Y₂C in R3̄m, No. 166 | PW91 | density of states within about 0.2 eV of the Fermi energy 0.931 states/eV per atom | average electron speed at the Fermi level 2.204 10⁵ m/s
PtCu₃ in Pmmm, No. 47 | r2SCAN | density of states within about 0.2 eV of the Fermi energy 0.332 states/eV per atom | average electron speed at the Fermi level 7.141 10⁵ m/s | direction-averaged ωp 6.508 eV | directionally averaged resistivity–mean free path product 9.585 10⁻¹⁶ Ω m²
HfNbC₂ in P4/mmm, No. 123 | PW91 | density of states within about 0.2 eV of the Fermi energy 0.298 states/eV per atom | average electron speed at the Fermi level 7.067 10⁵ m/s
RhO₂ in P4₂/mnm, No. 136 | PBE+SOC | density of states within about 0.2 eV of the Fermi energy 0.602 states/eV per atom
face-centered cubic Pt | r2SCAN | density of states within about 0.2 eV of the Fermi energy 1.738 states/eV per atom | average electron speed at the Fermi level 4.386 10⁵ m/s | G_Hill 51.76 GPa | aggregate Young's modulus Y (VRH) 146.0 GPa | second-order elastic constant C11 331.1 GPa | second-order elastic constant C12 243.2 GPa [expt.: shear modulus 64 GPa (fcc), Young's modulus 167 GPa (293 K), C11 347 GPa (fcc), C12 251 GPa (cubic, single crystal, 298 K)]
BiScInN₃ in I4mm, No. 107 | r2SCAN | density of states within about 0.2 eV of the Fermi energy 0.070 states/eV per atom
B2 RuAl in Pm-3m, +1.6% uniaxial strain along [110], other dimensions held | PBEsol | density of states within about 0.2 eV of the Fermi energy 0.788 states/eV per atom | average electron speed at the Fermi level 5.581 10⁵ m/s | direction-averaged ωp 7.794 eV | directionally averaged resistivity–mean free path product 5.563 10⁻¹⁶ Ω m² | E_strain 4.001 meV per atom | axial stress under uniaxial loading (tensile positive) 5.864 GPa
ordered W₀.₅Mo₀.₅Ge₂ in P4/mmm, No. 123 | PBEsol | density of states within about 0.2 eV of the Fermi energy 0.263 states/eV per atom | direction-averaged ωp 2.888 eV | Drude ħω_p (ab-plane component) 2.545 eV | c-axis unscreened plasma energy 3.474 eV | directionally averaged resistivity–mean free path product 27.65 10⁻¹⁶ Ω m² | (ρλ)_ab 32.64 10⁻¹⁶ Ω m²
ordered Sn₀.₂₅Si₀.₇₅ in P3m1, No. 156 | PBEsol | density of states within about 0.2 eV of the Fermi energy 0.101 states/eV per atom | G_Hill 40.81 GPa | aggregate Young's modulus Y (VRH) 103.3 GPa | second-order elastic constant C11 126.8 GPa | second-order elastic constant C12 54.11 GPa | second-order elastic constant C13 32.44 GPa
MgPt in P6̄m2, No. 187, at the lattice parameters of LiPt | PBE+SOC | density of states within about 0.2 eV of the Fermi energy 0.461 states/eV per atom | average electron speed at the Fermi level 7.792 10⁵ m/s
β-Sn in I41/amd | PBE+SOC | density of states within about 0.2 eV of the Fermi energy 0.461 states/eV per atom | average electron speed at the Fermi level 12.66 10⁵ m/s
Nb3Ir in Pm-3n, on the lattice of Nb3Au | PBE | density of states within about 0.2 eV of the Fermi energy 0.663 states/eV per atom
cubic Laves phase LaAl₂ | WC | density of states within about 0.2 eV of the Fermi energy 0.642 states/eV per atom
ordered Hf₀.₅Zr₀.₅N in R3m, No. 160 | PBEsol | density of states within about 0.2 eV of the Fermi energy 0.337 states/eV per atom | average electron speed at the Fermi level 6.356 10⁵ m/s | G_Hill 83.15 GPa | aggregate Young's modulus Y (VRH) 218.8 GPa | second-order elastic constant C11 314.8 GPa | second-order elastic constant C12 143.3 GPa
InSbNAs in P3m1, on the lattice of InGaNAs | PBEsol | density of states within about 0.2 eV of the Fermi energy 0.352 states/eV per atom
PdAgSn₂ in P3̄m1, No. 164 | r2SCAN | density of states within about 0.2 eV of the Fermi energy 0.345 states/eV per atom | average electron speed at the Fermi level 10.18 10⁵ m/s | G_Hill 22.32 GPa | aggregate Young's modulus Y (VRH) 61.56 GPa | second-order elastic constant C11 103.7 GPa | second-order elastic constant C12 84.53 GPa
B2 CoGa | r2SCAN | density of states within about 0.2 eV of the Fermi energy 0.523 states/eV per atom | average electron speed at the Fermi level 2.629 10⁵ m/s | direction-averaged ωp 4.088 eV | directionally averaged resistivity–mean free path product 15.68 10⁻¹⁶ Ω m²
rock salt InSb in Fm3̄m, No. 225 | r²SCAN+rVV10 | density of states within about 0.2 eV of the Fermi energy 0.598 states/eV per atom | average electron speed at the Fermi level 10.01 10⁵ m/s | E − EZB 151.2 meV per atom
AuGaO₂ in P6₃/mmc, No. 194 | rev-vdW-DF2 | density of states within about 0.2 eV of the Fermi energy 0.136 states/eV per atom
Nb in Im-3m, at 15 GPa | PBEsol | density of states within about 0.2 eV of the Fermi energy 1.355 states/eV per atom | average electron speed at the Fermi level 6.157 10⁵ m/s | direction-averaged ωp 10.11 eV | directionally averaged resistivity–mean free path product 3.607 10⁻¹⁶ Ω m² [expt.: Nb (Im-3m) at ambient pressure: plasma energy 7.91 eV (from infrared Drude fit, optical), product of resistivity and mean free path 3.72 10⁻¹⁶ Ω m² (the material constant of Mayadas et al.)]
ZrHf3N4 in Pm-3m | PBEsol | density of states within about 0.2 eV of the Fermi energy 0.317 states/eV per atom | G_Hill 164.9 GPa | aggregate Young's modulus Y (VRH) 414.0 GPa | second-order elastic constant C11 617.3 GPa | second-order elastic constant C12 114.0 GPa | second-order elastic constant C44 123.5 GPa
D022 VAl₃, -2.4% uniaxial deformation along [110] | LDA (remark: doubtful) | density of states within about 0.2 eV of the Fermi energy 0.205 states/eV per atom
TaTiC₂ in P4̄m2, No. 115 | PBEsol | density of states within about 0.2 eV of the Fermi energy 0.354 states/eV per atom | average electron speed at the Fermi level 5.508 10⁵ m/s | direction-averaged ωp 4.707 eV | Drude ħω_p (ab-plane component) 4.713 eV | c-axis unscreened plasma energy 4.694 eV | directionally averaged resistivity–mean free path product 12.74 10⁻¹⁶ Ω m²
HfSiC₂ in P4̄m2, No. 115, at the lattice parameters of GeSiC₂ | PBE | density of states within about 0.2 eV of the Fermi energy 0.076 states/eV per atom
Ni2B in I4/mcm | revPBE | density of states within about 0.2 eV of the Fermi energy 0.613 states/eV per atom
CsCl-type RhAl | LDA | density of states within about 0.2 eV of the Fermi energy 0.292 states/eV per atom | average electron speed at the Fermi level 5.457 10⁵ m/s
cubic NbC | r2SCAN | density of states within about 0.2 eV of the Fermi energy 0.354 states/eV per atom | average electron speed at the Fermi level 8.416 10⁵ m/s | direction-averaged ωp 7.665 eV | directionally averaged resistivity–mean free path product 7.147 10⁻¹⁶ Ω m²
W₂Ag in P3̄m1, No. 164 | PBEsol | density of states within about 0.2 eV of the Fermi energy 0.691 states/eV per atom | average electron speed at the Fermi level 4.487 10⁵ m/s | direction-averaged ωp 5.675 eV | Drude ħω_p (ab-plane component) 5.463 eV | c-axis unscreened plasma energy 6.076 eV | directionally averaged resistivity–mean free path product 9.080 10⁻¹⁶ Ω m²
NiSi2 in Fm-3m, at 4 GPa | r2SCAN | density of states within about 0.2 eV of the Fermi energy 0.264 states/eV per atom | average electron speed at the Fermi level 6.551 10⁵ m/s | direction-averaged ωp 5.349 eV | directionally averaged resistivity–mean free path product 13.79 10⁻¹⁶ Ω m² [expt.: NiSi2 (Fm-3m) at ambient pressure: plasma energy 4.6 eV (Drude fit to optical constants)]
Ta₂NbCN₂ in Amm2, No. 38 | r2SCAN | density of states within about 0.2 eV of the Fermi energy 0.217 states/eV per atom | G_Hill 177.1 GPa | aggregate Young's modulus Y (VRH) 445.3 GPa | Poisson's ratio (Voigt–Reuss–Hill average) 0.257 | longitudinal sound velocity vl (polycrystalline) 6.782 km/s | transverse sound velocity vt of the polycrystalline aggregate 3.878 km/s
Cu in Fm3̄m, No. 225, (001) biaxial strain, ε = -1.5% | PBE | density of states within about 0.2 eV of the Fermi energy 0.302 states/eV per atom | average electron speed at the Fermi level 10.94 10⁵ m/s | direction-averaged ωp 8.968 eV | Drude ħω_p (ab-plane component) 8.953 eV | c-axis unscreened plasma energy 8.997 eV | directionally averaged resistivity–mean free path product 6.711 10⁻¹⁶ Ω m² [expt.: unstrained Cu (Fm-3m): plasma energy 9.3 eV (optical constants), plasma energy 8.4 eV (300 K, infrared Drude fit)]
LiMgPdSn in F4̄3m, No. 216 | r2SCAN | density of states within about 0.2 eV of the Fermi energy 0.259 states/eV per atom | average electron speed at the Fermi level 10.14 10⁵ m/s